Compound & Symmetry & System & Method & Remark & Result & lab value \\
\hline
trigonal Cd$_6$S$_3$TeSe$_2$ & P31m, trigonal & - & Stillinger-Weber (force field) & - & shear modulus (Hill average) 33.02 GPa; Young's modulus (Hill average) 82.57 GPa; highest zone-centre vibration of the computed cell 357.7 cm⁻¹; energy of mixing from Cd2SSe and Cd2STe in the P3m1 structure -0.013 meV/atom; Poisson's ratio (Hill average) 0.250; longitudinal speed of sound in a polycrystal 4.294 km/s & - \\
cubic Na$_3$SbO$_4$ & P$\bar{4}$3n, cubic & germanium on the antimony site (GeSb), 1/4 substitution & DFT-r2SCAN & - & net spin moment of the cell 1 μB; largest spin moment on one atom 0.196 μB & - \\
rhombohedral GeBi$_2$Te$_4$ & R3m, rhombohedral & free-standing 2D crystal, 1 monolayer & DFT (LDA) & doubtful & electron affinity 5.01 eV & - \\
monoclinic ordered Sn$_{0.25}$Si$_{0.25}$Ge$_{0.5}$SSe & Pm, monoclinic & - & PBE+D3(BJ) & - & density 4.779 g/cm³; mean distance to the nearest neighbour 2.459 Å; lattice constant a 6.150 Å; lattice constant b 3.517 Å; lattice constant c 11.82 Å; β of the conventional cell 90.18 ° & - \\
rhombohedral BiSbSTe$_2$ & R3m, rhombohedral & free-standing 2D crystal, 3-layer slab & PBEsol+D3(BJ) & doubtful & electron affinity 4.44 eV & - \\
trigonal ZrSeTe & P3m1, trigonal & free-standing 2D crystal, 2-layer slab & PBE+D3(BJ) & - & mean distance to the nearest neighbour 2.754 Å; height between the outermost atoms 9.834 Å; mean spacing of the layers 6.551 Å & - \\
hexagonal Sc$_5$Si$_3$ & P6$_3$/mcm, hexagonal & - & DFT-PBEsol & - & lattice constant a 7.831 Å; lattice constant c 5.754 Å & a = 7.861, c = 5.812 Å (cell quoted from ICSD entry 23932) \\
MgS & P63mc & (10-10) surface, 3.4 Å film & HSE06@PBE & - & computed band gap 4.61 eV & - \\
rhombohedral ordered Sn$_{0.2}$Si$_{0.8}$C & R3m, rhombohedral & neutral silicon-on-tin antisite (SiSn), simulation box of 40 atoms & HSE06@PBE & - & computed widest gap near the Fermi level 2.208 eV; computed gap between filled and empty levels 2.208 eV & - \\
orthorhombic VPtNi (010) & Imm2, orthorhombic & film 9.1 angstroms in thickness & RPBE & - & computed band gap 0.00 eV & - \\
rhombohedral Zr$_3$Sn$_3$N$_8$ & R$\bar{3}$m, rhombohedral & - & PET-OMat-S (machine-learned potential) & - & formation energy -0.68 eV/atom & - \\
rhombohedral Zr$_2$CN & R$\bar{3}$m, rhombohedral & - & DFT (LDA) & - & density of states within about 0.2 eV of the Fermi level 0.261 states/eV per atom; mean Fermi velocity 7.962 10⁵ m/s & - \\
orthorhombic HfWO$_4$ (010) & Cmmm, orthorhombic & film 10.5 angstroms in thickness & DFT-PBE & - & surface energy 0.87 J/m2 & - \\
trigonal ordered MoS$_{1.5}$Te$_{0.5}$ & P3m1, trigonal & selenium on the tellurium site (SeTe), 1/4 substitution & r2SCAN+D3(BJ) & - & computed widest gap near the Fermi level 0.413 eV; computed gap between filled and empty levels 0.413 eV & - \\
cubic LaB$_6$ & Pm$\bar{3}$m, cubic & neutral lanthanum self-interstitial (La$_\text{i}$), simulation box of 28 atoms & RPBE & - & density of states within about 0.4 eV of the Fermi level 0.223 states/eV per atom & - \\
HfTe2 & - & neutral Te-on-Hf antisite in a sheet, 36-atom cell & DFT-PBEsol & - & height between the outermost atoms 3.605 Å; mean outward shift of the defect site's first shell of neighbours 0.078 Å; largest shift of a host atom 0.105 Å & - \\
delta′-Ti2N & I41/amd & (110) surface, 5.8 Å film & DFT-PBEsol & - & surface energy 3.00 J/m2 & - \\
monoclinic ordered ZnGe$_{0.5}$Si$_{0.5}$N$_2$ & P2$_1$, monoclinic & - & DFT-PBE & doubtful: it includes the strain energy of another functional's geometry & formation energy -0.49 eV/atom & - \\
rhombohedral LaAlSe$_3$ & R3c, rhombohedral & - & DFT-PBE & - & electron effective mass 0.70 m_e & - \\
trigonal ordered Mg$_{0.5}$Zn$_{0.5}$O & P3m1, trigonal & neutral missing oxygen atom (VO) (next to 3 Mg and 1 Zn), 36-atom simulation cell, with respect to the elemental phases & SevenNet-0+D3(BJ) (machine-learned potential) & - & formation energy 6.26 eV & - \\
C15 HfZn2 & Fd-3m & In substituting for Zn, 1 in 16 & DFT-r2SCAN & - & lattice constant a 7.329 Å; mean distance from the doped site to its 6 nearest neighbours 2.679 Å; change in volume per atom 2.215 % & - \\
LiNbO3-type LiTaO$_3$ & - & - & MACE-MPA-0+D3(BJ) (machine-learned potential) & - & formation energy -2.93 eV/atom & formation enthalpy = -1419.2 kJ/mol (hexagonal, 298 K) \\
sulphotsumoite (Bi$_3$Te$_2$S) & - & - & PBE+D3(BJ) & - & lattice constant a 4.315 Å; lattice constant c 23.14 Å & a = 4.316, c = 23.43 Å (sulphotsumoite) \\
B3 AlAs (110) & - & film 4.1 angstroms in thickness & DFT (LDA) & - & ionization potential 5.84 eV & AlAs (F-43m): ionisation energy = 6 eV \\